First-principles data

Au2ThCsSb2 (P63/mmc) / DFT (r2SCAN) / mean atomic volume: 31.7 Å³/atom
Ir3Mn (Pm-3m) / DFT (r2SCAN) / mean atomic volume: 13.9 Å³/atom
Rb2Cu2HfTe4 (P42/mcm) / DFT (r2SCAN) / mean atomic volume: 32.1 Å³/atom
GaCu6O8 (Immm) / r2SCAN+U+rVV10 / mean atomic volume: 12.2 Å³/atom
AlGe14P (Pm) / DFT (r2SCAN) / mean atomic volume: 22.6 Å³/atom
Ag5Mg5Ba2 (Pmmm) / DFT (r2SCAN) / mean atomic volume: 24.9 Å³/atom
TiCuH (P4/nmm) / r2SCAN+rVV10 / mean atomic volume: 10.1 Å³/atom
Zr3Hf6CsN12 (C2/m) / DFT (r2SCAN) / mean atomic volume: 16.1 Å³/atom
V8TlSe14S2 (P2/m) / DFT (r2SCAN) / mean atomic volume: 25.6 Å³/atom
Heusler MnPd2Ge / DFT (r2SCAN) / mean atomic volume: 14.8 Å³/atom
VScO3 (Ibca) / DFT (r2SCAN) / mean atomic volume: 11.1 Å³/atom
Pd15Mn8Ge8F (F-43m) / DFT (r2SCAN) / mean atomic volume: 14.8 Å³/atom
Ti2ThK2O7 (Cmc21) / DFT (r2SCAN) / mean atomic volume: 13.5 Å³/atom
Co6GeSi (P-6m2) / DFT (r2SCAN) / mean atomic volume: 10.9 Å³/atom
cubic GeTe / rev-vdW-DF2 / mean atomic volume: 27.0 Å³/atom [expt.: volume 27.16 Å³/atom (diffraction)]
Zr2Co3Al (P63/mmc) / DFT (r2SCAN) / mean atomic volume: 14.5 Å³/atom